compound, symmetry, case, method, volume per atom [Å³/atom], lab value
BaNiF6, R-3m, -, r²SCAN+U, 13, -
Pd2AuTe6, P-31m, -, optB86b-vdW, 25, -
romarchite (SnO), -, -, r²SCAN+rVV10, 17, volume = 17.48 Å³/atom (diffraction)
MnCo10B3, Fm-3m, -, r²SCAN, 10, -
TaPd5Be4, P4/mmm, -, r²SCAN, 12, -
InSiTe3, P-31m, -, r²SCAN+rVV10, 31, -
GaAsSe3, Cmc21, -, r²SCAN+rVV10, 25, -
Ta5Re3, P4/mmm, -, r²SCAN+rVV10, 16, -
Zr2CdIn, Cmmm, -, r²SCAN, 22, -
Zn3Al2Te6, R3, -, HSE, 31, -
inverse spinel MgGa2O4, Imma, -, r²SCAN, 10, -
Ba2Mg3In5, P-4m2, -, r²SCAN, 30, -
La6Ir2O, P2_1/c, -, r²SCAN+rVV10, 27, -
Zn16Ti16O47S, P1, -, r²SCANh, 10, -
ZnAu2AlF7, Imma, -, r²SCAN, 13, -
VCo, Pm-3m, treated as non-magnetic, r²SCAN, 12, -
B20 PtAl, P2_13, -, r²SCAN, 14, -
tetragonal CaTiO3 perovskite, -, -, r²SCAN, 11, "volume = 11.76 Å³/atom (298 K, diffraction)"
Bi2Mg4O9, P-3c1, -, r²SCAN, 11, -
Ti3O5, C2/m, -, r²SCAN, 11, volume = 10.93 Å³/atom (diffraction)
ScIrSi2, Pnma, -, r²SCAN, 17, -
Li2TeCl6, P321, -, r²SCAN+rVV10, 23, -
ordered W0.875Mo0.125, R-3m, -, r²SCAN, 16, -
Zn16VW7O32, C2, -, r²SCAN+U, 13, -
LaMoO4, P2_1/c, -, r²SCAN, 13, -
Mn3Co8Si5, Pm-3m, -, r²SCAN, 11, -
Sr2BiH, P4/nmm, -, r²SCAN+rVV10, 34, -
V, Pm-3n, -, r²SCAN, 14, V (Im-3m): volume = 13.86 Å³/atom (diffraction)
trirutile-type Bi2MgO6, -, -, r²SCAN+U+rVV10, 13, -
InAlO3, R-3, -, r²SCAN, 11, -
CaCdO2, R-3m, -, r²SCAN+rVV10, 13, -
Cd4ZnSe5, R3m, -, r²SCAN+rVV10, 27, -